{"compound": "Mn-Ga compound MnGa4", "space_group": "Im-3m, no. 229", "experimental value": "ordered moment 0.8 μB (cubic PtHg4 type, for Mn, 1.5 K, neutron powder diffraction)", "method": "r2SCAN meta-GGA", "electronic density of states near the Fermi level (within about 0.4 eV) [states/eV per atom]": 0.244, "maximum spin magnetic moment on a single atom [μ_B]": 1.976}
{"compound": "ZrSnSe2Te2", "space_group": "C2/m, no. 12", "method": "DFT (PBEsol)", "bulk modulus B0 [GPa]": 37}
{"compound": "4H-silicon carbide", "space_group": "P6_3mc, no. 186", "system": "-1% biaxial strain in the (10-10) plane", "experimental value": "unstrained SiC (4H, P63mc): band gap 3.26 eV (300 K)", "method": "rSCAN", "calculated band gap [eV]": 2.58}
{"compound": "boron sulfide (B2S3)", "space_group": "Cmc2_1, no. 36", "system": "-0.5% uniaxial strain along [100]", "method": "HSE12s", "calculated direct band gap [eV]": 3.128}
{"compound": "La-Rh-Pd compound La2RhPd", "space_group": "P4/mmm, no. 123", "method": "rSCAN", "remark": "doubtful: it includes the strain energy of another functional's geometry", "formation enthalpy [eV atom⁻¹]": -0.75}
{"compound": "Rh-Sn-Pb compound Rh4Sn3Pb5", "space_group": "P-43m, no. 215", "system": "+2.4% uniaxial strain along [110]", "method": "DFT (PBEsol)", "mean atomic volume [Å3/atom]": 22.9}
{"compound": "LiLaTiO4", "space_group": "P4/nmm", "experimental value": "volume 12.28 Å³/atom (diffraction)", "method": "DFT (PBEsol)", "mean atomic volume [Å3/atom]": 12.1}
{"compound": "Mn4Pd", "space_group": "I4/mmm", "method": "PBEsol+SOC", "remark": "not the ground state", "calculated band gap [eV]": 0.00}
{"compound": "Y-Cu-Al compound Y2CuAl", "space_group": "P4/mmm, no. 123", "method": "r2SCAN meta-GGA", "calculated band gap [eV]": 0.00}
{"compound": "Ti-Nb-Ru compound TiNbRu", "space_group": "I4mm, no. 107", "method": "mBEEF", "mean atomic volume [Å3/atom]": 15.6}
{"compound": "Y7InO12 (yttrium indium oxide)", "space_group": "Pm, no. 6", "method": "r2SCAN0", "calculated band gap [eV]": 5.07}
{"compound": "V-Ni-Pd compound V8NiPd3", "space_group": "C2/m, no. 12", "method": "DFT (PBEsol)", "mean atomic volume [Å3/atom]": 13.1}
{"compound": "Al2Se5 (aluminum selenide)", "space_group": "C2/m, no. 12", "system": "-3% uniaxial strain along [010]", "method": "SCAN+rVV10", "calculated band gap [eV]": 1.75}
{"compound": "LiAgP2 (lithium silver phosphide)", "space_group": "C2/m, no. 12", "method": "HSE06 hybrid DFT", "density ρ [g/cm^3]": 3.789, "average nearest-neighbor distance [Å]": 2.365, "length of lattice vector a [Å]": 8.947, "cell length b [Å]": 3.238, "c-axis lattice parameter [Å]": 5.819, "β (conventional cell) [degrees]": 113.2}
{"compound": "Sr2TeBr2", "space_group": "R-3m, no. 166", "system": "+1.5% uniaxial strain along [0001]", "method": "r2SCAN+D3(BJ)", "lowest q = 0 optical phonon frequency ν_opt (minus sign if imaginary) [cm-1]": 53.84}
{"compound": "Tl3VSe4 (thallium vanadium selenide)", "space_group": "I-43m, no. 217", "method": "PBEsol+DMFT", "calculated band gap [eV]": 1.52}